DFT results

AgCl4 [C2/m]
functional: rev-vdW-DF2
volume: 27.7 Å³ per atom

Y4SiAs2Se [I-4m2]
functional: r²SCAN
volume: 24.6 Å³ per atom

Co3Ag [P-6m2]
functional: MACE-MPA-0 (machine-learned potential)
volume: 12.8 Å³ per atom

Mg3ZnAg2F10 [Cm]
functional: r²SCAN
volume: 12.5 Å³ per atom

TaW2 [P2_1/m]
functional: N12
volume: 16.3 Å³ per atom

bcc sodium
functional: mBEEF
volume: 38.6 Å³ per atom
experiment: volume = 37.98 Å³/atom (78 K, diffraction)

PtNiGa [P-1]
functional: r²SCAN
volume: 13.3 Å³ per atom

ScW [P4/nmm]
functional: r2SCAN+SOC
volume: 19.8 Å³ per atom

Mn10FeNiCo8 [I4/mmm]
functional: r²SCAN
remark: doubtful
volume: 11.6 Å³ per atom

Co2Pt2Cu5 [Imm2]
functional: EAM (force field)
volume: 11.8 Å³ per atom

Sc3Ag2RhGe3 [Amm2]
functional: SevenNet-l3i5 (machine-learned potential)
volume: 18.1 Å³ per atom

Si2Sb2Te3S3 [P1]
functional: rev-vdW-DF2
volume: 28.1 Å³ per atom

NaLa2TlS4 [P2/m]
functional: GGA-PBEsol
volume: 26.8 Å³ per atom

Hf3ZrV4C6N2 [Pm]
functional: r²SCAN
volume: 10.6 Å³ per atom

NbRhNi2 [Pmmn]
functional: GGA-PBEsol
volume: 12.7 Å³ per atom

Lu2O2Se [P63/mmc]
functional: GGA-PBEsol
volume: 15.9 Å³ per atom

MnPd4Zn3 [Pmmm]
functional: HISS
volume: 14.5 Å³ per atom

LaAlO3 [Imma]
functional: HSE
volume: 10.8 Å³ per atom
experiment: LaAlO3 (Pm-3m): volume = 11.08 Å³/atom (diffraction)

Zr4CuGa [I422]
functional: r²SCAN
volume: 19.6 Å³ per atom

Sr2MgIn2 [P4/mbm]
functional: r²SCAN
volume: 33.4 Å³ per atom

AgHgSI [P2_12_12_1]
functional: HSE
volume: 31.3 Å³ per atom
experiment: AgHgSI (Pmma): volume = 29.06 Å³/atom (diffraction)

BaSr2Zn [P4/mmm]
functional: GGA-PBEsol
volume: 40.8 Å³ per atom

HgZn2S2Te [Imm2]
functional: HSE
volume: 24.5 Å³ per atom

Sn4S2OSe3Te2 [Pm]
functional: rev-vdW-DF2
volume: 25.3 Å³ per atom

Fe2CoPt3 [Cmmm]
functional: r²SCAN
volume: 13.7 Å³ per atom

Sc3CoRh2Pt6 [C2/m]
functional: HISS
remark: doubtful
volume: 15.3 Å³ per atom

Sn6Se4S [C2]
functional: r²SCAN
volume: 27.0 Å³ per atom

TiNi5 [Cmmm]
functional: r²SCAN
volume: 11.1 Å³ per atom

δ-TiCu [P4/mmm]
functional: r²SCAN
volume: 14.1 Å³ per atom
experiment: volume = 14.08 Å³/atom (diffraction)

In2TeSe [P-3m1]
functional: r2SCAN+D3(BJ)
volume: 32.8 Å³ per atom

CaMgTeSO8 [P3m1]
functional: r²SCAN
volume: 13.9 Å³ per atom

Ti6MoWFe4 [I4/mmm]
functional: r²SCAN
volume: 13.8 Å³ per atom